With vdW-DF2, we obtain for HfTi₅C₂N₂ (space group C2, No. 5) an E_f of -1.13 eV/atom.
Calculations on 1T-TaSe₂ (space group P-3m1, No. 164) with r²SCAN+rVV10 (remark: doubtful: it includes the strain energy of another functional's geometry) yield a ΔE relative to 2H of 21.60 meV per atom.
As measured, HInO2 (Pmn21) has an optical gap of 3.7 eV (at an unstated temperature, by diffuse reflectance, on a powder). Calculations on HInO2 (space group Pmn21) with PBE0@PBE yield a theoretical band gap of 3.95 eV.
With GW (G₀W₀@PBE), we obtain for In2AlSb3 (space group P3m1) a theoretical band gap of 0.70 eV.
Measurements on Pr2Co2Al (C2/c) find a volume of 20.27 Å³/atom (diffraction). Calculations on Pr₂Co₂Al (space group C2/c, No. 15) with DFT-PBE yield a V/N of 20.3 Å³ per atom.
With DFT-r2SCAN, we obtain for K₃TaO₈ (space group I-42m, No. 121) ((001) biaxial strain, ε = -0.8%) an effective mass of electrons of 1.55 m_0.
Calculations on orthorhombic BaI2 (space group Pnma) with PBE+D3(BJ) yield an ε(0) of 11.4.
Measurements on ZrGeO4 (I41/a) find a bulk modulus of 238 GPa. With PET-OMAD-S (machine-learned potential), we obtain for ZrGeO₄ (space group I-4m2, No. 119) a bulk modulus K of 178 GPa.